Calculated properties

Calculations on Na6S2Se (I4/mmm) with LDA yield a calculated Eg (direct) of 2.345 eV.
Calculations on ZrVCu (Imma) with HSE06 (remark: doubtful: a missing or small moment may come from starting with too little spin, or none) yield an average DOS within approximately ±0.2 eV of the Fermi level of 1.118 states/eV per atom.
With MACE-MPA-0 (machine-learned potential), we obtain for tetragonal zircon BiVO4 (I41/amd) (+1.6% uniaxial strain along [100]) an average volume per atom of 15.0 Å^3/atom. In experiments on unstrained BiVO4 (I41/amd), the volume is 14.63 Å³/atom (diffraction).
With r2SCAN, we obtain for SnCd2GeAs4 (I-42m) an E_form of -0.14 eV/atom.
With rMS-RPBEl, we obtain for Mo5Nb2Ta (I4/mmm) an E_form of -0.13 eV/atom.
Calculations on Sc2GeTe (P63/mmc) with PBEsol yield a lowest ω_opt(Γ) (< 0 if imaginary) of 79.17 cm⁻¹, a ρab (phonon-limited, 300 K) of 18.95 μΩ·cm, a phonon-induced electrical resistivity in the c direction at 300 K of 30.43 μΩ·cm, an electron-phonon coupling strength λ of 0.131 and a mean free path le of conduction electrons at 300 K of 17.75 nm.
Calculations on Hf4CN3 (Cmmm) (using the Ti4CN3 cell parameters) with r²SCAN+SOC yield an average DOS within approximately ±0.2 eV of the Fermi level of 0.214 states/eV per atom.
Calculations on Pd9AlSn2 (P-3m1) with HSE06 yield a calculated energy band gap of 0.00 eV.
With PBEsol, we obtain for IrLiTl2Cl6 (I4/m) an effective mass of electrons of 0.77 m0.
With PBEsol, we obtain for CrAuO2 (P63/mmc) (remark: not the ground state) a lowest ω_opt(Γ) (< 0 if imaginary) of 56.32 cm⁻¹.
With TM, we obtain for Nb4V3Mo2 (P-3m1) an average DOS within approximately ±0.2 eV of the Fermi level of 1.154 states/eV per atom.
With r²SCAN-L, we obtain for ZnFeLa2O6 (R-3) (5 GPa) a magnetic moment of 0.20 μ_B/atom.
Calculations on Rb2TeCl4I2 (I4/m) with r2SCAN (remark: without LO-TO splitting) yield a maximum zone-center phonon frequency (no LO-TO splitting) of 260 cm⁻¹.
Calculations on RhPtFeGe (F-43m) with HSE06 yield an average DOS within approximately ±0.2 eV of the Fermi level of 0.726 states/eV per atom, a DOS spin polarization near EF of -43.04 % and a highest spin moment of any atom of 3.566 μB.
With PBEsol, we obtain for VK3O4 (I-42m) (+2% (001) biaxial strain, out-of-plane dimension fixed) an E_strained − E_unstrained of 3.681 meV atom⁻¹ and a mean in-plane normal stress in the tension-positive convention of 1.410 GPa.
With r²SCAN+D3(BJ), we obtain for Sc3VO4Cl4 (Fmm2) a highest spin moment of any atom of 1.633 μB and an energy relative to the composition-weighted average of ScOCl and VOCl in their Pmmn forms of 9.116 meV atom⁻¹.